Simulation summary

Formula, Space group, System, experiment, Method, Atomic volume [Å³ per atom]
TlBiS2 (thallium bismuth disulfide), #166, (0001) in-plane biaxial strain of +0.75%, "unstrained TlBiS2 (R-3m): volume = 26.59 Å³/atom (295 K, diffraction)", PBE, 28
CsCl-type AuMg, -, -, volume = 17.31 Å³/atom (diffraction), EAM (force field), 19
Ga3Al3NP5, #8, -, -, GFN1-xTB (tight binding), 20
Ba2ZrTiO6, #123, uniaxial [001] strain of +2%, -, PBEsol, 14
Nb2AsP, Imm2, -, -, PET-OMat-S (machine-learned potential), 17
Zn5SSe3Te, #44, -, -, PET-OMAD-S (machine-learned potential), 23
CuNi3In2, #187, -, -, PBEsol, 15
CdMg5Te6, #5, -, -, MACE-MPA-0 (machine-learned potential), 28
NaTlSb2Se4, #12, uniaxial [001] strain of +2%, -, PBEsol, 27
ordered Ga0.5Al0.5P, #156, at a pressure of 4 GPa, -, GFN1-xTB (tight binding), 21
ordered Si0.5Ge0.5, #119, (001) in-plane biaxial strain of -0.8%, -, GFN1-xTB (tight binding), 23
YNbCoAu, Amm2, at 6 GPa, -, PBEsol, 17
MgReS4, P2/m, -, -, PET-OMat-S (machine-learned potential), 18
Ti3AlN, Pm-3m, -, -, PET-MAD-S 1.6 (machine-learned potential), 14
TaMo5N6, #187, -, -, PBE, 10
Fe7Ni, P4/mmm, -, -, PET-OMat-S (machine-learned potential), 12